DFT results

According to GGA-PBEsol, a (0001)-oriented hexagonal VSi2 surface (6.3 Å film) has a surface energy per unit area of 2.40 J/m².
At the GGA-PBEsol level, a (001)-oriented rock-salt CdO surface (7.1 Å film) shows a density of states within about 0.2 eV of the Fermi energy of 0.069 states/eV per atom.
At the MACE-MPA-0+D3(BJ) (machine-learned potential) level, GaAl2PSb2 (space group Cm) shows a cell volume per atom of 25.3 A^3/atom.
According to GGA-PBEsol, MoAlSi (space group P3212) has a cell volume per atom of 14.1 A^3/atom.
In experiments on bulk Li2CO3 (C2/c), the optical gap is 7.5 eV (roughly, between 7.1 and 7.6 eV by the onset's assumed shape, at 295 K, by reflection electron energy loss spectroscopy). At the HSE06@PBE level, a (001)-oriented monoclinic Li2CO3 surface (11.5 Å film) shows a theoretical lowest direct band-gap energy E_dir of 6.943 eV.
At the PBE+D3(BJ) level, a sheet of BaSrF2I2 shows an ionization potential (IP) of 6.76 eV.
At the LAK level, ScIn2AlO6 (space group R3) (remark: doubtful: it includes the strain energy of another functional's geometry) shows a ΔEf of -2.75 eV atom⁻¹.
Measurements on undoped SiC (2H, P63mc) find a band gap of 3.2 eV. At the HSEsol level, a neutral lithium interstitial (Li_i) in wurtzite SiC (36-atom cell) shows a theoretical widest band gap in the vicinity of the Fermi level of 2.949 eV and a theoretical highest occupied to lowest unoccupied eigenvalue gap of 0.000 eV.
At the PBE+D3(BJ) level, an ultrathin sheet of WS2 (space group P63/mmc) (2 layers) shows an electron effective mass of 0.60 m0.
At the GGA-PBE level, a (100)-oriented BiNbTe4 surface (space group Pmn21) (3.8 Å film) shows a conduction band minimum below the vacuum level of 3.83 eV.
Measurements on TiO2 (rutile, P42/mnm) find a mean surface energy of 2.2 J/m² (surface enthalpy). At the revPBE level, a (100) slab of TiO2(B) (5.8 Å film) (remark: doubtful: it includes the strain energy of another functional's geometry) shows a surface energy per unit area of 0.17 J/m².
According to r²SCAN, a neutral hydrogen vacancy (V_H) in CaGaGeH (space group P3m1) (36-atom cell, from the pure elements) has a formation enthalpy of 0.53 eV.
At the GGA-PBE level, arsenic replacing sulfur (As_S) in a sheet of TiSSe (25% As) shows a thickness between the outermost atoms of 3.218 Å, an avg. dopant–NN distance (3 neighbors) of 2.541 Å and a relative change in area per atom of -0.911 %.
According to GGA-PBE, TiPt3Si4 (space group Pm) has a density of states within about 0.4 eV of the Fermi energy of 0.503 states/eV per atom.
According to GGA-PBE, Ba2Se3S (space group P1) has a directionally averaged hole effective mass (harmonic mean) of 1.210 m0, a Hill shear modulus of 12.53 GPa, a Hill-averaged Young's modulus of 33.19 GPa, a frequency of the highest optical mode at Γ in the computed cell of 336.0 1/cm, a mixing enthalpy with respect to C2/c BaS2 and C2/c BaSe2 of 10.86 meV per atom and a Hill-averaged Poisson ratio of 0.324.
According to r2SCAN+D3(BJ), an ultrathin sheet of AlSb (space group R-3m) (2 layers) has a mean nearest-neighbor separation of 2.793 Å, a thickness between the outermost atoms of 15.79 Å and an average interlayer spacing of 9.627 Å.
According to vdW-DF2, a (11-20)-oriented CuCrSe2 surface (space group R3m) (5.5 Å film) (remark: doubtful: it includes the strain energy of another functional's geometry) has a surface energy per unit area of 0.45 J/m².
At the GGA-PBEsol level, a (110)-oriented LiAsSe2 surface (space group C2/m) (10.9 Å film) shows an ionization potential (IP) of 5.11 eV.
At the GGA-PBEsol level, the (10-11) surface of FePt2Ni2 (space group R-3m) (6.9 Å film) shows a WF of 5.26 eV.
At the GGA-PBEsol level, magnesium replacing cobalt (Mg_Co) in Ba2CoWO6 (space group Fm-3m) (1 in 4) shows a lattice parameter a of 8.034 Å, an avg. dopant–NN distance (6 neighbors) of 2.084 Å and a change in average atomic volume of 0.505 %.
Experiment gives the (110) surface of Nb (Im-3m) a work function of 4.63 eV ((110) face). At the DFT-LDA level, a (110)-oriented Nb surface (9.4 Å film) shows a WF of 4.73 eV.
At the GGA-PBE level, a neutral oxygen vacancy (V_O) (next to 2 Al and 2 Co) in Co2AlO4 (space group Imma) (28-atom cell, from the pure elements) shows a formation enthalpy of 4.66 eV.
According to GGA-PBEsol, TaNb5S4O4 (space group Pm) (remark: doubtful: the cell and its end members may not have kept one structure) has a mixing enthalpy with respect to Pm Nb3S2O2 and Pm Ta3S2O2 of -2.631 meV per atom.
At the HSE level, GeSb2Se2Te2 (space group R3m) shows a theoretical band gap of 0.17 eV.
In the lab, NiO (Fm-3m) shows an ionisation energy of 5.4 eV. According to LDA+U, a (001)-oriented NiO surface (space group Fm-3m) (4.1 Å film) (remark: not the ground state) has an ionization potential (IP) of 4.72 eV.
At the GGA-PBEsol level, rutile-type VF2 shows a theoretical band gap of 0.62 eV.
According to RPBE, a (110)-oriented CoPd2Ni surface (space group Pmm2) (6.4 Å film) has a net spin moment of 0.85 μB/atom.
According to PBE+D3(BJ), NaLiH4N2 (space group Fdd2) (remark: doubtful: it includes the strain energy of another functional's geometry) has a mixing enthalpy with respect to Fddd NaH2N and Fddd LiH2N of 13.47 meV per atom.
At the PW91 level, an ultrathin sheet of ordered GeTe0.5Se0.5 shows a theoretical band gap of 1.00 eV.
At the TPSS level, Al4Ga2PAs2Sb3 (space group Pm) shows a theoretical band gap of 0.61 eV.
According to GGA-PBEsol, the (010) surface of RbYCdAs2 (space group Cmc21) (22.5 Å film) has a theoretical band gap of 0.41 eV.
At the MACE-MPA-0 (machine-learned potential) level, W2Ta2SeSTe6 (space group Pm) shows a transverse acoustic velocity vT in polycrystalline form of 1.324 km s⁻¹ and an elastic Debye temperature θD of 146.3 K.